| compound | symmetry | system | experimental value | theory | remark | result |
|---|---|---|---|---|---|---|
| alpha-B | R-3m | -2% biaxial strain in the (0001) plane | unstrained B (phase not stated): thermal conductivity 27 W/(m K) (crystalline); unstrained B (β, R-3m): thermal conductivity 0.27 W/(cm K) (single crystal, 290 K, averaged over crystal directions) | PET-OMat-S (machine-learned potential) | - | Tr(κL)/3 at room temperature 139.3 W/m-K; κL (⊥ c, 300 K) 121.1 W/m-K; lattice thermal conductivity parallel to c (300 K) 175.8 W/m-K; Tr(κL)/3 at room temperature with zero isotopic mass variance 166.7 W/m-K |
| zinc-blende GaP | F-43m, #216 | pressurized to 1.5 GPa | GaP (F-43m) at ambient pressure: thermal conductivity 110 W/(m K) (300 K) | DFT (PBEsol) | - | Tr(κL)/3 at room temperature 111.2 W/m-K; Tr(κL)/3 at room temperature with zero isotopic mass variance 125.8 W/m-K |
| CaZn2P2 | P-3m1, #164 | pressurized to 5 GPa | CaZn2P2 (P-3m1) at ambient pressure: thermal conductivity 3.3 W/(m K) (295 K, experimental lattice thermal conductivity) | PET-MAD-S 1.6+D3(BJ) (machine-learned potential) | - | Tr(κL)/3 at room temperature 10.34 W/m-K; κL (⊥ c, 300 K) 11.34 W/m-K; lattice thermal conductivity parallel to c (300 K) 8.351 W/m-K; Tr(κL)/3 at room temperature with zero isotopic mass variance 10.86 W/m-K |
| Ca2PI | R-3m, #166 | biaxially strained by -0.8% in the (11-20) plane | - | PET-OMat-S+D3(BJ) (machine-learned potential) | - | Tr(κL)/3 at room temperature 3.487 W/m-K; κL (⊥ c, 300 K) 3.998 W/m-K; lattice thermal conductivity parallel to c (300 K) 2.466 W/m-K; Tr(κL)/3 at room temperature with zero isotopic mass variance 3.504 W/m-K |
| TiSiO4 | I-4m2, #119 | +2.4% axial strain in the [110] direction | - | PET-OMat-S (machine-learned potential) | - | Tr(κL)/3 at room temperature 14.27 W/m-K; κL (⊥ c, 300 K) 13.24 W/m-K; lattice thermal conductivity parallel to c (300 K) 16.34 W/m-K; Tr(κL)/3 at room temperature with zero isotopic mass variance 14.34 W/m-K |
| AlB3N4 | P-43m, #215 | - | - | PET-OMAD-S (machine-learned potential) | - | Tr(κL)/3 at room temperature 133.6 W/m-K; Tr(κL)/3 at room temperature with zero isotopic mass variance 141.4 W/m-K |
| cubic AlP | - | - | thermal conductivity 0.9 W/(cm K) (zincblende) | PET-OMAD-S (machine-learned potential) | - | Tr(κL)/3 at room temperature 85.78 W/m-K; Tr(κL)/3 at room temperature with zero isotopic mass variance 85.78 W/m-K |
| AlGa3P4 | I-42m | - | - | PET-OMat-S (machine-learned potential) | - | Tr(κL)/3 at room temperature 45.52 W/m-K; κL (⊥ c, 300 K) 46.81 W/m-K; lattice thermal conductivity parallel to c (300 K) 42.95 W/m-K; Tr(κL)/3 at room temperature with zero isotopic mass variance 46.64 W/m-K |
| ScAgSe2 | P-3m1, #164 | biaxially strained by -0.75% in the (0001) plane | - | PET-OMAD-S (machine-learned potential) | - | Tr(κL)/3 at room temperature 1.021 W/m-K; κL (⊥ c, 300 K) 1.177 W/m-K; lattice thermal conductivity parallel to c (300 K) 0.711 W/m-K; Tr(κL)/3 at room temperature with zero isotopic mass variance 1.023 W/m-K |
| Na2Te | Fm-3m, #225 | pressurized to 6 GPa | - | PET-OMAD-S (machine-learned potential) | - | Tr(κL)/3 at room temperature 7.401 W/m-K; Tr(κL)/3 at room temperature with zero isotopic mass variance 7.579 W/m-K |
| ordered BeSe0.625S0.375 | I-4m2, #119 | - | - | PET-MAD-S 1.6+D3(BJ) (machine-learned potential) | - | Tr(κL)/3 at room temperature 61.08 W/m-K; κL (⊥ c, 300 K) 61.68 W/m-K; lattice thermal conductivity parallel to c (300 K) 59.88 W/m-K; Tr(κL)/3 at room temperature with zero isotopic mass variance 79.60 W/m-K |
| rhombohedral KNbO3 | R3m, #160 | biaxially strained by -1.5% in the (0001) plane | unstrained KNbO3 (orthorhombic, Amm2): thermal conductivity 4 W/(m K) | PET-MAD-S 1.6+D3(BJ) (machine-learned potential) | - | Tr(κL)/3 at room temperature 9.392 W/m-K; κL (⊥ c, 300 K) 9.467 W/m-K; lattice thermal conductivity parallel to c (300 K) 9.242 W/m-K; Tr(κL)/3 at room temperature with zero isotopic mass variance 9.455 W/m-K |
| Al4Sb3P | P-43m | - | - | DFT (PBEsol) | - | Tr(κL)/3 at room temperature 27.01 W/m-K; Tr(κL)/3 at room temperature with zero isotopic mass variance 27.75 W/m-K |
| alpha-GaN | - | pressurized to 4 GPa | GaN (P63mc): thermal conductivity 2 W/(cm K) (single crystal, 1e+18 carriers per cm³, in the basal plane, 298 K, n-type, laser flash); GaN (hexagonal, P63mc) at ambient pressure: thermal conductivity 210 W/(m K); GaN (wurtzite, P63mc) at ambient pressure: thermal conductivity 225 W/(m K) (along c, low defect density, natural isotopes) | PET-MAD-S 1.6 (machine-learned potential) | - | Tr(κL)/3 at room temperature 240.9 W/m-K; κL (⊥ c, 300 K) 237.9 W/m-K; lattice thermal conductivity parallel to c (300 K) 247.0 W/m-K; Tr(κL)/3 at room temperature with zero isotopic mass variance 326.3 W/m-K |
| cubic BaF2 | Fm-3m | at 6 GPa | BaF2 (fluorite, Fm-3m) at ambient pressure: thermal conductivity 0.11 W/(cm K) (single crystal, 323 K) | PET-OMAD-S+D3(BJ) (machine-learned potential) | - | Tr(κL)/3 at room temperature 17.24 W/m-K; Tr(κL)/3 at room temperature with zero isotopic mass variance 17.36 W/m-K |
| antifluorite Na2Se | Fm-3m | +1% biaxial strain in the (111) plane | - | PET-OMAD-S (machine-learned potential) | - | Tr(κL)/3 at room temperature 3.087 W/m-K; κL (⊥ c, 300 K) 3.015 W/m-K; lattice thermal conductivity parallel to c (300 K) 3.229 W/m-K; Tr(κL)/3 at room temperature with zero isotopic mass variance 3.112 W/m-K |
| ordered Al0.25In0.75P | P-43m, #215 | - | - | DFT (PBEsol) | - | Tr(κL)/3 at room temperature 36.23 W/m-K; Tr(κL)/3 at room temperature with zero isotopic mass variance 36.46 W/m-K |
| fluorite-type SrCl2 | - | - | thermal conductivity 2.2074 W/(m K) (ceramic, 299.01 K, 99% dense, hot pressed with 3 vol% TiO2, corrected for radiation and TiO2, radial heat flow) | PET-OMat-S (machine-learned potential) | - | Tr(κL)/3 at room temperature 1.955 W/m-K; Tr(κL)/3 at room temperature with zero isotopic mass variance 1.964 W/m-K |
| Al2PAs | P3m1 | +2.4% biaxial strain in the (11-20) plane | - | PET-OMat-S+D3(BJ) (machine-learned potential) | - | Tr(κL)/3 at room temperature 45.32 W/m-K; κL (⊥ c, 300 K) 50.11 W/m-K; lattice thermal conductivity parallel to c (300 K) 35.74 W/m-K; Tr(κL)/3 at room temperature with zero isotopic mass variance 45.32 W/m-K |
| MgSiO3 | R-3c, #167 | - | MgSiO3 (enstatite, Pbca): thermal conductivity 4.34 W/(m K) (293 K), thermal conductivity 4.5 W/(m K) (298 K, average of literature measurements, mostly 20-35 C) | DFT (PBEsol) | doubtful | Tr(κL)/3 at room temperature 3.624 W/m-K; κL (⊥ c, 300 K) 3.588 W/m-K; Tr(κL)/3 at room temperature with zero isotopic mass variance 3.634 W/m-K |
| AlBAs2 | R3m | - | - | PET-MAD-S 1.6 (machine-learned potential) | - | Tr(κL)/3 at room temperature 85.49 W/m-K; κL (⊥ c, 300 K) 83.70 W/m-K; lattice thermal conductivity parallel to c (300 K) 89.06 W/m-K; Tr(κL)/3 at room temperature with zero isotopic mass variance 86.46 W/m-K |
| half-Heusler TiCoSb | - | biaxially strained by -1.2% in the (001) plane | TiCoSb (half-Heusler, F-43m): thermal conductivity 25 W/(m K) (323 K, undoped); unstrained TiCoSb (half-Heusler, F-43m): thermal conductivity 24 W/(m K) (298 K) | PET-OMAD-S (machine-learned potential) | - | Tr(κL)/3 at room temperature 19.46 W/m-K; κL (⊥ c, 300 K) 19.70 W/m-K; lattice thermal conductivity parallel to c (300 K) 18.99 W/m-K; Tr(κL)/3 at room temperature with zero isotopic mass variance 19.83 W/m-K |
| zinc-blende BeSe | F-43m | - | - | DFT (PBEsol) | - | Tr(κL)/3 at room temperature 109.9 W/m-K; Tr(κL)/3 at room temperature with zero isotopic mass variance 268.3 W/m-K |
| half-Heusler ScNiSb | F-43m, #216 | +1.2% axial strain in the [001] direction | unstrained ScNiSb (F-43m): thermal conductivity 8.1 W/(m K) (295 K, measured total) | PET-OMat-S+D3(BJ) (machine-learned potential) | - | Tr(κL)/3 at room temperature 14.87 W/m-K; κL (⊥ c, 300 K) 15.25 W/m-K; lattice thermal conductivity parallel to c (300 K) 14.12 W/m-K; Tr(κL)/3 at room temperature with zero isotopic mass variance 15.38 W/m-K |